DFT results

ordered Ge0.5Si0.5C (space group P6_3mc); PBE; computed smallest valence-to-conduction band gap at the same k-point: 3.616 eV
alpha-Si3N4, under uniaxial strain of +2.4% in the [11-20] direction, other dimensions fixed; PBE0@PBE; computed smallest valence-to-conduction band gap at the same k-point: 6.610 eV [experiment: unstrained Si3N4 (P31c): optical gap 5.6 eV (powder, diffuse reflectance edge)]